DFT results

MACE-MPA-0 (machine-learned potential) run on SnGeO4 [Imm2] finished: cell volume per atom = 11.1 Å³/atom
GGA-PBE run on hexagonal MoP, biaxially strained by +2.4% in the (0001) plane finished: cell volume per atom = 15.0 Å³/atom; vs measured: unstrained MoP (P-6m2): volume 14.35 Å³/atom (diffraction)
LDA run on LaNaAsI [P4/mmm, #123] finished: cell volume per atom = 29.3 Å³/atom
r²SCAN run on InCa₃ [Fm3̄m, #225], biaxially strained by -1% in the (001) plane finished: cell volume per atom = 32.4 Å³/atom
PBE+U run on FeNiF₅ [C2/c, #15] finished: cell volume per atom = 12.9 Å³/atom
GGA-PBEsol run on MnTe [P6₃/mmc, #194], biaxially strained by +1.5% in the (112̄0) plane finished: cell volume per atom = 21.6 Å³/atom; vs measured: unstrained MnTe (Fm-3m): volume 26.73 Å³/atom (diffraction)
r²SCAN run on Ni₂Co₃Fe₅ [Cmmm, #65] finished: cell volume per atom = 11.5 Å³/atom
LDA run on ZnGe2SnO5 [P3m1] finished: cell volume per atom = 13.6 Å³/atom
r²SCAN run on CoPd [R3̄m, #166] (remark: not the ground state) finished: cell volume per atom = 13.3 Å³/atom
GGA-PBE run on NbVO₄ [Pmmm, #47], biaxially strained by +1% in the (001) plane finished: cell volume per atom = 11.3 Å³/atom
SevenNet-0 (machine-learned potential) run on CrKAs₂S₇ [C2, #5], biaxially strained by +0.8% in the (001) plane finished: cell volume per atom = 27.2 Å³/atom
LDA run on ordered HgS₀.₅Te₀.₅ [R3̄m, #166] finished: cell volume per atom = 23.0 Å³/atom
PBE+D3 run on AlLuLa₂O₆ [C2/m, #12], uniaxially strained by +1.6% along [001] finished: cell volume per atom = 12.9 Å³/atom
GGA-PBE run on Ta₂O₅ [Pbam, #55] finished: cell volume per atom = 17.9 Å³/atom; vs measured: Ta2O5 (Pmmm): volume 12.73 Å³/atom (diffraction)
MACE-MPA-0 (machine-learned potential) run on AlGaInP₃ [Imm2, #44] finished: cell volume per atom = 22.7 Å³/atom
PET-OMAD-S (machine-learned potential) run on zinc blende Sn₀.₅Ge₀.₅ finished: cell volume per atom = 28.5 Å³/atom
rev-vdW-DF2 run on Tl₂SiF₆ [Fm3̄m, #225], biaxially strained by -2% in the (111) plane finished: cell volume per atom = 16.8 Å³/atom
GGA-PBEsol run on AlGaNSb [P3m1, #156] finished: cell volume per atom = 18.3 Å³/atom
PBE+U run on FePdKF₅ [Imma, #74] finished: cell volume per atom = 16.0 Å³/atom
EAM (force field) run on L11 CuNi finished: cell volume per atom = 11.3 Å³/atom
PW91 run on AuCoHfLa [Amm2, #38] finished: cell volume per atom = 21.2 Å³/atom
MACE-MPA-0 (machine-learned potential) run on ordered Cd₀.₅Hg₀.₅S₀.₅Se₀.₅ [Pmm2, #25] finished: cell volume per atom = 28.6 Å³/atom
PET-OMat-S (machine-learned potential) run on AlPb₂ [I4/mmm, #139] finished: cell volume per atom = 27.9 Å³/atom
WC run on ordered In₀.₅Ga₁.₅NAs [Pm, #6] finished: cell volume per atom = 18.1 Å³/atom